Q: What does r²SCAN give for Ca3Al2Ge3O12 (Ia-3d)?
A: The electronic permittivity by r2SCAN is 3.29.

Task: estimate the r2SCAN+U, with HSE06's ε∞ result for NbWO5 (P4/n).
Answer: static dielectric constant 12.0

Q: What does r²SCAN give for Tl2Ti2O7 (P21/m)?
A: The density is 7.81 g/cm³, the energy above competing phases is 27 meV/atom and the cohesive energy is 5.19 eV/atom.

Q: What does HSE give for ordered HgGa2Ge0.5Si0.5P4 (P-42m)?
A: The calculated band gap with spin-orbit coupling is 1.97 eV, the density is 5.08 g/cm³ and the energy above competing phases is 6 meV/atom.

Q: What does r2SCAN+rVV10 give for La8Mg2P3S6 (P-3m1)?
A: The magnetic moment is 0.00 μB per atom.

Task: estimate the r2SCAN+rVV10 result for Li3ScTi4Co2Ni3Ge5 (P1).
Answer: bulk modulus 145 GPa

Task: estimate the r2SCAN+rVV10, harmonic result for KAgSe (Cmcm) (element: Ag).
Answer: lowest optical phonon at Γ (negative if imaginary) by r2SCAN 45 cm⁻¹, highest phonon at Γ without the LO shift by r2SCAN 247 cm⁻¹, lowest phonon among the waves that double the cell (negative if imaginary) by r2SCAN 17 cm⁻¹, most imaginary phonon (negative, or 0 if there is none) by r2SCAN 0 cm⁻¹, top of the phonon spectrum by r2SCAN 258 cm⁻¹ and mean phonon frequency by r2SCAN 109 cm⁻¹

Task: estimate the r2SCAN+rVV10 result for Li2AgSb (F-43m).
Answer: shear modulus 25 GPa and Young's modulus 65 GPa

Q: What does r²SCAN give for Mg5Ag2P4 (I-42m)?
A: The shear modulus is 36 GPa and the Young's modulus is 92 GPa.

Q: What does r²SCAN give for the Ga3OCl5 (1-11) surface (P-1)?
A: The surface energy is 0.05 J/m².

Task: estimate the r²SCAN result for ordered KGa0.75Al0.25O2 (Pca21).
Answer: density 3.63 g/cm³, energy above competing phases 3 meV/atom and cohesive energy 4.60 eV/atom

Task: estimate the Boltzmann equation in PET-MAD, on a structure that the potential relaxed and DFT didn't result for Ba3Sc2Te6 (R-3c) (temperature: 300).
Answer: share of the lattice thermal conductivity that is tunnelling between modes at 300 K by the Boltzmann equation in a learned potential 16.11 %, share of the heat-carrying phonons' scattering that is by four-phonon collisions at 300 K by the Boltzmann equation in a learned potential 8.1 %, free path beyond which half of the heat is carried at 300 K by the Boltzmann equation in a learned potential 13.6 nm, lattice thermal conductivity along a at 300 K by the Boltzmann equation in a learned potential 0.78 W/(m K), lattice thermal conductivity along b at 300 K by the Boltzmann equation in a learned potential 0.78 W/(m K) and lattice thermal conductivity along c at 300 K by the Boltzmann equation in a learned potential 1.26 W/(m K)

Q: What does HSE give for AlBN2 (P-4m2)?
A: The formation energy is -1.03 eV per atom.

Task: estimate the HSEsol result for LaB3O6 (R3).
Answer: volume 8.5 Å³ per atom
Experimentally, LaB3O6 (C2/c) has a volume of 10.53 Å³/atom (diffraction).

Q: What does r2SCAN+U give for spinel MnFe2O4?
A: The shear modulus is 65 GPa and the Young's modulus is 173 GPa.

Task: estimate the HSE result for MgGa2GeN4 (Pmn21).
Answer: calculated band gap 3.64 eV

Task: estimate the GGA-PBEsol result for ThIrPd2 (P4/mmm).
Answer: formation energy -0.81 eV per atom

Q: What does r2SCAN+U, with PBEsol+U's ε∞ give for MnTiO4 (Cmmm)?
A: The highest vibration at Γ, with the longitudinal shift is 801 cm⁻¹ and the static birefringence is 1.71.

Task: estimate the r2SCAN+rVV10 result for In2PTe (P-3m1).
Answer: calculated Kane energy of the transition across the least direct gap 2.87 eV

Q: What does r2SCAN's bands fitted to HSE06's (with spin-orbit coupling) give for ordered Mg0.5Cd0.5Se2 (R-3) (temperature: 600, bands: hse06, carriers: holes, doping: 19)?
A: The band gap of the bands used, in HSE06 with spin-orbit coupling is 1.96 eV.

Q: What does HSE give for SrTeO3 (C2/c)?
A: The calculated band gap is 4.22 eV.

Task: estimate the r²SCAN result for the (001) surface of WBe2 (I4/mmm).
Answer: surface energy 2.07 J/m²

Task: estimate the r2SCAN+U result for CrMoO3 (R3c).
Answer: magnetic moment 0.00 μB per atom

Q: What does Boltzmann equation in r2SCAN, with Co's mass set to 65.4 give for Be3CoSe4 (P-43m) (temperature: 300, mass of: Co, mass: 65.4) (remark: without scattering by spins)?
A: The mean lattice thermal conductivity at 300 K by the Boltzmann equation in r2SCAN, with one element's mass changed is 37.27 W/(m K), the lattice thermal conductivity in its best direction at 300 K by the Boltzmann equation in r2SCAN, with one element's mass changed is 37.27 W/(m K), the lattice thermal conductivity in its worst direction at 300 K by the Boltzmann equation in r2SCAN, with one element's mass changed is 37.27 W/(m K), the ratio of the best direction's lattice thermal conductivity to the worst's at 300 K by the Boltzmann equation in r2SCAN, with one element's mass changed is 1.00, the mean lattice thermal conductivity with one isotope of each element at 300 K by the Boltzmann equation in r2SCAN, with one element's mass changed is 43.49 W/(m K) and the lattice thermal conductivity along a at 300 K by the Boltzmann equation in r2SCAN, with one element's mass changed is 37.27 W/(m K).

Q: What does r²SCAN give for Sc2Mo3O12 (R-3c) (window: 700 1400)?
A: The strongest Raman line between 700 and 1400 cm⁻¹ is 824 cm⁻¹, the scattering efficiency of the strongest Raman line between 700 and 1400 cm⁻¹ is 226.8 10⁻⁹ per cm and steradian, the scattering efficiency of all the Raman lines between 700 and 1400 cm⁻¹, longitudinal ones aside is 638.6 10⁻⁹ per cm and steradian, the share of the strongest Raman line between 700 and 1400 cm⁻¹ in the spectrum's area is 23 % and the highest vibration at Γ, without the longitudinal shift is 1005 cm⁻¹.

Q: What does r²SCAN give for Al9Bi2Sb9 (R3m)?
A: The magnetic moment is 0.00 μB per atom.

Q: What does r²SCAN give for TlGe2PTe4 (Cmmm)?
A: The volume is 27.8 Å³ per atom.

Task: estimate the Boltzmann equation in r2SCAN result for Ba4AlVO8 (Pc) (temperature: 300).
Answer: mean lattice thermal conductivity at 300 K by the Boltzmann equation in r2SCAN 0.89 W/(m K), lattice thermal conductivity in its worst direction at 300 K by the Boltzmann equation in r2SCAN 0.73 W/(m K), ratio of the best direction's lattice thermal conductivity to the worst's at 300 K by the Boltzmann equation in r2SCAN 1.53, mean width of the phonons, as a share of their frequency, in r2SCAN at 300 K 5.0 % and share of the lattice thermal conductivity that is tunnelling between modes at 300 K by the Boltzmann equation in r2SCAN 37.07 %

Task: estimate the r2SCAN+rVV10 result for SnReO3 (R-3).
Answer: formation energy -1.49 eV per atom

Q: What does HSE give for PbY4Si3O13 (P63)?
A: The calculated band gap is 5.94 eV.

Task: estimate the HSE result for montroydite (HgO) (Pnma).
Answer: calculated band gap 2.47 eV
In experiments on it, the band gap is 2.2 eV (at an unstated temperature).

Task: estimate the r2SCAN+rVV10 result for ZnIn3AsS4 (P1).
Answer: formation energy -0.69 eV per atom